Calculated properties

r²SCAN run on titanium monoboride (TiB) (#194) finished: volume = 11.0 Å^3/atom [expt.: TiB (Pnma): volume 10.67 Å³/atom (diffraction)]
r²SCAN run on Ca2Nb3Ge4 (P41212) finished: volume = 19.2 Å^3/atom
r²SCAN run on C1 O4 Th3 (#166) finished: volume = 15.9 Å^3/atom
r²SCAN run on Si1 Te4 Y4 (#87) finished: volume = 31.8 Å^3/atom
r²SCAN run on Si1 Tc3 (#86) finished: volume = 13.8 Å^3/atom
r2SCAN0 run on Ca1 O2 Sr1 (#123) finished: volume = 15.4 Å^3/atom
r²SCAN run on gallium tantalate (GaTaO₄) (#60) finished: volume = 10.6 Å^3/atom
r²SCAN run on Cs1 Fe2 Sc4 Te2 (#123) finished: volume = 27.0 Å^3/atom
HSE06 run on Cu1 Li1 Te2 Zn1 (#115) finished: volume = 23.9 Å^3/atom
r²SCAN run on Cs1 K2 (#227) finished: volume = 92.7 Å^3/atom [expt.: Cs1 K2 (P63/mmc): volume 87.50 Å³/atom (diffraction)]
r²SCAN run on F6 Ge1 Sn2 (#2) finished: volume = 17.7 Å^3/atom
HSE06 run on As1 Ga3 In1 Sb3 (#186) finished: volume = 28.8 Å^3/atom
r²SCAN run on TmAG garnet finished: volume = 10.5 Å^3/atom
r2SCAN+rVV10 run on Ag2CdSnSe3S (Cm) finished: volume = 26.6 Å^3/atom
r²SCAN run on Cu1 Re23 Ti5 (#8), no spin finished: volume = 15.1 Å^3/atom
r²SCAN run on Cu15 Nb4 S20 Ta1 (#111) finished: volume = 20.2 Å^3/atom
r2SCAN+rVV10 run on Cs2 S3 Ta2 Te3 (#17) finished: volume = 31.6 Å^3/atom
r²SCAN run on Pt3 Sc3 Ti2 (#193) finished: volume = 18.3 Å^3/atom
r²SCAN run on B2 Fe1 Nb2 (#127) finished: volume = 11.4 Å^3/atom
r²SCAN run on Al3 Hf9 Li3 Ni3 Pd5 Pt1 Sn6 (#8) finished: volume = 18.2 Å^3/atom
HSE06 run on Ge1 Hf3 O8 (#121) finished: volume = 10.8 Å^3/atom
r²SCAN run on L12 YPd₃ (#221) finished: volume = 17.2 Å^3/atom [expt.: volume 16.83 Å³/atom (diffraction)]
r²SCAN run on Ge2 Na1 Ni2 (#139) finished: volume = 15.8 Å^3/atom
r2SCAN+rVV10 run on O4 Ta1 V1 (#18) finished: volume = 10.9 Å^3/atom